Calculated properties

OsBeSi (I4mm) by DFT-r2SCAN => shear modulus 208 GPa, Young's modulus 491 GPa
B19 TiAu by DFT-r2SCAN => largest atomic moment 0.97 μB, magnetisation 0.00 T, size of the spin polarisation at Fermi level 0.0 %, lead of parallel spins over the best other order -10 meV per magnetic atom; vs lab value: ordered moment 0.15 μB (for Ti, at 2 K, by neutron diffraction, on a polycrystal)
Sr3MgPbSn (Pmc21) by DFT-HSE06 => formation energy -0.61 eV/atom
orthorhombic YCoNi$_4$Si$_3$ (Cmcm) by DFT-r2SCAN => formation energy -0.63 eV/atom
ScTh2Te7 (P21/m), no spin by r2SCAN+rVV10 => volume 31.8 Å³/atom
cubic Cd$_3$Co$_3$Fe$_2$O$_{12}$ (Ia$\bar{3}$d) by r2SCAN+U => net magnetic moment 0.95 μB/atom
orthorhombic Ru$_4$Pt$_4$Sb (Pmma) by DFT-r2SCAN => bulk modulus 233 GPa
rhombohedral Na$_2$TiTeO$_6$ (R3) by r2SCAN, quasi-harmonic to first order => mean linear thermal expansion at 300 K by r2SCAN 13.5 10⁻⁶/K, mean linear thermal expansion from 300 to 1000 K by r2SCAN 15.2 10⁻⁶/K, mean Grüneisen parameter at 300 K by r2SCAN 1.21, thermal pressure coefficient at 300 K by r2SCAN 3.03 MPa/K
Mg2ThBr6 (#156) by r2SCAN+rVV10 => density 5.02 g/cm³, cohesive energy 3.79 eV/atom
AgI (Fm-3m) by an optimally tuned hybrid (PBE-based) => tuned share of exact exchange at short range 34.3 %, spread of the Wannier function that it's tuned on 2.62 Å²
PaOs2B2 (Fddd) by DFT-PBEsol => density 14.71 g/cm³, states at Fermi level 0.85 per eV per atom
tetragonal RbLiMn$_2$P$_2$ (P4mm) by r2SCAN+rVV10 => formation energy -0.67 eV/atom
Cd2As3I (C2/c) by DFT-r2SCAN => volume 27.2 Å³/atom; vs lab value: volume 26.35 Å³/atom (diffraction)
orthorhombic NaMgFeF$_6$ (Imma) by r2SCAN+U => volume 15.0 Å³/atom
perovskite KNiF3 (Pm-3m), element: Ni by r2SCAN+U+V => mean U by linear response in r2SCAN 6.58 eV, mean V to the ligands by linear response in r2SCAN 1.31 eV
Co2TaTe2 (Pnma) by r2SCAN+rVV10 => volume 19.6 Å³/atom
hexagonal yttrium oxysulphide (P$\bar{3}$m1) by DFT-r2SCAN => volume 16.4 Å³/atom
Sr2TaWO6 (I4/m) by DFT-r2SCAN => net magnetic moment 0.00 μB/atom
rhombohedral Mn$_3$Mo$_2$F$_{12}$ (R$\bar{3}$) by DFT-r2SCAN => net magnetic moment 0.53 μB/atom
monoclinic Lu$_2$Sc$_2$N$_2$S$_3$ (C2/m) by DFT-HSE06 => net magnetic moment 0.00 μB/atom
trigonal WHg$_2$P$_2$S$_2$ (P3m1) by r2SCAN+rVV10 => shear modulus 21 GPa, Young's modulus 54 GPa
rhombohedral Cs$_3$AcBr$_6$ (R$\bar{3}$c) by DFT-HSE06 => calculated band gap 5.80 eV
orthorhombic FeVO$_3$ (Pna2$_1$) by r2SCAN+U => density 4.81 g/cm³, energy above competing phases 29 meV/atom
hexagonal CsNbBr$_3$ (P6$_3$/mmc) by r2SCAN+rVV10 => volume 31.2 Å³/atom